First-principles data

Crystal; Space group; Case; Functional; Result; lab value
Zr₂Sn₃Al₃; P4̄m2; -; LDA; volume 20 Å³ per atom; -
ordered GaTe₀.₅Se₀.₅; P3m1; ε_biax = +0.8% in the (0001) plane; r2SCAN+D3(BJ); volume 28 Å³ per atom; -
3R-MoTe₂; -; -; r2SCAN+rVV10; theoretical smallest direct gap 1.152 eV; MoTe2 (P63/mmc): smallest direct gap = 1.06 eV (spectroscopic ellipsometry)
MnSnBi; Fmmm; -2.25% biaxial strain in the (010) plane; r²SCAN; theoretical band gap 0.0 eV; -
BeTeO4; I-4; -; r²SCAN; "elastic constant C33 48.36 GPa; elastic constant C44 19.25 GPa; Poisson's ratio (Hill average) 0.187; longitudinal speed of sound in a polycrystal 3.627 km/s; transverse speed of sound in a polycrystal 2.251 km/s; elastic Debye temperature 300.8 K"; -
ordered Sn₀.₅Ge₀.₅Se₀.₅S₁.₅; P1; -; GGA-PBE; mean electron mass 0.38 electron masses; -
B2 HfCo; Pm-3m; -; GGA-PBE; volume 16 Å³ per atom; volume = 15.84 Å³/atom (diffraction)
MgZn3O4; P3m1; +1% biaxial strain in the (11-20) plane; GGA-PBEsol; "lattice constant a 3.267 Å; lattice constant c 10.47 Å; density 4.933 g/cm³; mean distance to the nearest neighbour 1.979 Å; shortest distance from Mg to its first shell of neighbours 1.966 Å; longest distance from Mg to its first shell of neighbours 1.992 Å"; -